Simulation summary

Task: estimate the PBE result for the neutral point defect Hg_{Zn} in Sn3Zn2HgP6 in P-4m2, No. 115 (24-atom supercell, elemental reference states).
Answer: formation enthalpy 1.04 eV

Q: What does LDA give for a (110) slab of FeV in Pm-3m, No. 221 (6.0 Å thick) (remark: doubtful: it includes the strain energy of another functional's geometry)?
A: The specific surface energy is 2.79 J m-2.

Task: estimate the PBEsol result for ZnCdMgO3 in P3m1, No. 156.
Answer: bulk elastic modulus 161 GPa

Q: What does r²SCAN give for a (11-20) slab of ordered Sc0.5Al0.5N in P3m1, No. 156 (10.0 Å thick)?
A: The VBM depth below vacuum is 4.36 eV.

Task: estimate the optB88-vdW result for a sheet of ZrSnS4 in P2/m (1 layer).
Answer: VBM depth below vacuum 6.63 eV

Task: estimate the r²SCAN result for HfMoN2 in P-6m2 (remark: without LO-TO splitting).
Answer: highest Γ-point phonon frequency 491 1/cm

Q: What does LDA give for CrVP2Se8 in C2, No. 5?
A: The magnetization M is 0.39 μ_B/atom.

Task: estimate the PBE result for a (100) slab of Al4CuRh in I422, No. 97 (12.1 Å thick).
Answer: specific surface energy 1.49 J m-2

Q: What does PBEsol give for the neutral point defect Si_{Ge} (site 4 of 5) in ordered Si0.5Ge0.5 in Imm2, No. 44 (50-atom supercell, Ge-rich conditions) (remark: doubtful: it includes the strain energy of another functional's geometry)?
A: The formation enthalpy is -0.04 eV.

Q: What does MACE-MPA-0 (machine-learned potential) give for Al2GaInO6 in Cm, No. 8 (remark: doubtful: it relaxed to a cell whose proportions differ from the given one's by over 8%)?
A: The volume is 11.0 Å³ per atom.

Q: What does r²SCAN give for ordered Mg1.5Zn0.5In in P-62m, No. 189?
A: The elastic stiffness c33 is 92.82 GPa, the elastic stiffness c44 is 9.35 GPa, the Poisson's ratio (Hill) is 0.372, the longitudinal sound velocity v_l (polycrystalline) is 3.697 km/s, the polycrystalline shear wave velocity is 1.668 km/s and the Debye temperature derived from elastic moduli is 200.7 K.

Q: What does r²SCAN give for a (100) slab of stannite copper cadmium germanium selenide in I-42m, No. 121 (5.7 Å thick) (remark: doubtful: it includes the strain energy of another functional's geometry)?
A: The specific surface energy is 0.67 J m-2.

Task: estimate the PBE result for NiCaGeH in P4/nmm, No. 129.
Answer: volume 15.6 Å³ per atom
Experimentally, NiCaGeH (P4/nmm) has a volume of 15.56 Å³/atom (diffraction).

Task: estimate the PBE result for ordered W0.6Mo0.4 in C2/m, No. 12.
Answer: volume 16.0 Å³ per atom

Task: estimate the PET-MAD-S 1.6 (machine-learned potential) result for Mg4SeSTe2 in Pm, No. 6.
Answer: polycrystalline shear wave velocity 2.101 km/s and Debye temperature derived from elastic moduli 229.5 K

Task: estimate the MACE-MPA-0 (machine-learned potential) result for GeC7 in P-43m, No. 215.
Answer: formation energy from the elements 0.74 eV atom⁻¹